* 2H-MoTe2 (P63/mmc), ε = +2% along [0001], all other strain components zero: DD-r2SCANH calculated minimum direct energy gap 1.394 eV; vs lab value: unstrained MoTe2 (P63/mmc): smallest direct gap = 1.06 eV (spectroscopic ellipsometry)
* cubic GaNiP (F-43m): PBEsol (remark: without LO-TO splitting) highest Γ-point phonon frequency 229 1/cm
* Lu3YO6 (P3m1): PET-OMat-S (machine-learned potential) orientation-averaged phonon thermal conductivity at room temperature 2.880 W/m·K, κL (⊥ c, 300 K) 3.099 W/m·K, κL,c(300 K) 2.443 W/m·K, direction-averaged lattice contribution to the thermal conductivity at room temperature with every element isotopically pure 2.881 W/m·K
* tetragonal Al2LiY3 (P4/mmm): PBEsol softest optical mode frequency at q = 0 (negative if unstable) 83.42 1/cm
* Cu2NiO2 (P-3m1): BLYP volume 11 Å^3/atom
* cubic In4TeN3 (Pm-3m): PET-OMAD-S (machine-learned potential) (remark: doubtful: the cell and its end members may not have kept one structure) mixing energy relative to InTe and InN in the Fm-3m structure 793.3 meV atom⁻¹
* rhombohedral ZrSc2CaO6 (R3): r2SCAN formation energy -3.7 eV/atom
* rhombohedral Zn6MgSe5Te2 (R3m): GW (G0W0 from r2SCAN) calculated minimum direct energy gap 1.626 eV
* tetragonal RhMo2Ti3 (P4/mmm): PBEsol (remark: without LO-TO splitting) highest Γ-point phonon frequency 302 1/cm
* tetragonal CdBa4Te5 (I4/mmm), at the lattice parameters of Ba4SrTe5: PBEsol softest optical mode frequency at q = 0 (negative if unstable) -82.86 1/cm
* tetragonal SnCeO4 (P4/mmm): HISS calculated Eg 2.9 eV
* tetragonal Al4CuTi (I4/mmm): PET-MAD-S 1.6 (machine-learned potential) GH 36.70 GPa, Young's modulus E in the Hill approximation 94.68 GPa, single-crystal elastic constant C11 88.60 GPa, single-crystal elastic constant C12 67.80 GPa, single-crystal elastic constant C13 55.53 GPa, single-crystal elastic constant C33 151.7 GPa
* tetragonal SnAg2MgS4 (I-42m), at the lattice parameters of MgAg2SnSe4: HSEsol calculated minimum direct energy gap 1.410 eV
* Zr2MoPt (Fm-3m): PET-OMAD-S (machine-learned potential) GH 63.39 GPa, Young's modulus E in the Hill approximation 169.0 GPa, single-crystal elastic constant C11 262.1 GPa, single-crystal elastic constant C12 121.8 GPa, single-crystal elastic constant C44 59.24 GPa, Poisson's ratio from the Hill-averaged bulk and shear moduli 0.333
* tetragonal AlZr4Mg3 (P4/mmm): optB86b-vdW volume 21 Å^3/atom
* orthorhombic Al5GaSb6 (Pmm2): PET-OMAD-S (machine-learned potential) (remark: without LO-TO splitting) highest Γ-point phonon frequency 335 1/cm
* monoclinic PdGeS4 (P2/m), at 8 GPa: r2SCAN+rVV10 softest optical mode frequency at q = 0 (negative if unstable) 129.8 1/cm
* monoclinic ordered Cs0.75Rb1.25S (Pm): HSE06 calculated Eg 2.9 eV
* rhombohedral NbKO3 (R3m), uniaxial strain ∥ [1-100]: +1.5%: PET-OMAD-S+D3(BJ) (machine-learned potential) softest optical mode frequency at q = 0 (negative if unstable) 79.21 1/cm
* tetragonal ZrO2 (P42/nmc), uniaxial strain ∥ [001]: +2%: PBEsol volume 11 Å^3/atom; vs lab value: unstrained ZrO2 (P42/nmc): volume = 11.16 Å³/atom (diffraction)
* trigonal ordered In0.5Ga1.5Sb (P-3m1): rSCAN electronic density of states near the Fermi level (within about 0.4 eV) 0.364 states/eV per atom
* WTiSiN (Pmm2): PBEsol (remark: without LO-TO splitting) highest Γ-point phonon frequency 595 1/cm
* L10 IrTa: PBEsol single-crystal elastic constant C13 220.5 GPa, single-crystal elastic constant C33 502.1 GPa, single-crystal elastic constant C44 150.6 GPa, Poisson's ratio from the Hill-averaged bulk and shear moduli 0.322, longitudinal wave velocity of the polycrystalline aggregate 4.821 km/s, transverse wave speed cT in a polycrystalline solid 2.472 km/s
* Zn5SeTe4 (I-4): LDA hole effective mass (harmonic mean over directions) 0.175 m_0